Calculated properties

r²SCAN+D4 predicts that BaGa4Se7 (space group Pc) has a lattice constant a of 7.657 Å, a unit cell dimension b of 6.535 Å, a length of lattice vector c of 14.749 Å and an angle β between lattice vectors a and c of 121.05 °. Measurements on it find a = 7.625, b = 6.511, c = 14.702 Å (X-ray diffraction, on the paper's own axes).
optB88-vdW predicts that Zn3P2S8 (space group P-4n2) has a lattice constant a of 7.793 Å and a length of lattice vector c of 9.209 Å. Experimentally, it has a = 7.823, c = 9.053 Å (diffraction).
r²SCAN0 gives beryllium bromide (space group Ibam) a calculated Eg^dir of 7.86 eV.
r²SCAN+rVV10 predicts that Hg3Tl2Te4 (space group C2/c) has a volume of 32.2 Å3/atom. In the lab, it shows a volume of 31.42 Å³/atom (293 K, diffraction).
DFT (LDA) gives rutile titanium dioxide (space group P42/mnm) a static dielectric constant κ of 263.0. Experimentally, it has a static permittivity of 173 (rutile, single crystal, along the principal crystal axis).
revPBE gives rhombohedral praseodymium aluminate a lattice constant a of 5.436 Å and a length of lattice vector c of 13.167 Å. Experiment gives it a = 5.334, c = 12.97 Å (rhombohedral, hexagonal cell).
HSE06+D3 gives scandium fluoride (space group Pm-3m) a lattice constant a of 4.018 Å. Experiment gives it a = 4.013 Å (300 K, diffraction).
SCAN gives A15 GaCr3 (space group Pm-3n) a spin moment per Cr atom of 2.88 μ_B.